Calculations on the niobium zirconium oxide NbZr2O6 (space group I4/mmm) (+3.6% isotropic strain within the (110) plane) with GGA-PBE yield a volume of 11.6 Å³ per atom. In experiments on HfSiO4 (I41/amd), the volume is 10.73 Å³/atom (diffraction). With MACE-MPA-0 (machine-learned potential), we obtain for HfSiO4 (space group P63mc) a volume of 23.4 Å³ per atom. Experimentally, unstrained MgO (Fm-3m) has a volume of 9.33 Å³/atom (diffraction). With rigid-ion Morse (force field), we obtain for B4 MgO (+0.75% isotropic strain within the (0001) plane) a volume of 12.0 Å³ per atom. As measured, unstrained BN (P63/mmc) has a volume of 9.04 Å³/atom (diffraction). Calculations on hexagonal BN (-3% axial strain in the [11-20] direction) with rev-vdW-DF2 yield a volume of 8.7 Å³ per atom. In the lab, MnCoP (Pnma) shows a volume of 11.68 Å³/atom (diffraction). With GGA-PBEsol, we obtain for MnCoP (space group Pnma) a volume of 10.8 Å³ per atom. Calculations on CsNbS3 (space group Pm-3m) with vdW-DF-cx yield a volume of 23.5 Å³ per atom. Calculations on Ti2P4S (space group P-6m2) with LDA yield a volume of 20.6 Å³ per atom. Measurements on PbSnO3 (Fd-3m) find a volume of 15.39 Å³/atom (diffraction). With LDA, we obtain for cubic perovskite PbSnO3 a volume of 13.2 Å³ per atom. With PBE+U, we obtain for Ni3NF12 (space group Im-3m) a volume of 13.7 Å³ per atom. Calculations on β1-Ni3Si with GGA-PBE yield a volume of 10.8 Å³ per atom. In the lab, GaN (P63mc) shows a volume of 11.52 Å³/atom (diffraction). With r²SCAN, we obtain for rock-salt GaN (space group Fm-3m) a volume of 9.4 Å³ per atom. Calculations on the cadmium zinc telluride CdZnTe2 (space group R3m) (+2% isotropic strain within the (0001) plane) with LDA yield a volume of 31.1 Å³ per atom. With GGA-PBE, we obtain for Ni4GeSi3 (space group R3) (-3% isotropic strain within the (10-10) plane) a volume of 11.7 Å³ per atom. Calculations on GaB3N3As (space group Pmm2) with PBE+D3(BJ) yield a volume of 17.8 Å³ per atom. Calculations on CuGaPCl (space group R3m) with GGA-PBEsol yield a volume of 20.2 Å³ per atom. Calculations on the silver zinc tin sulfide Ag2ZnSnS4 (space group I-4) with SevenNet-0 (machine-learned potential) yield a volume of 23.7 Å³ per atom.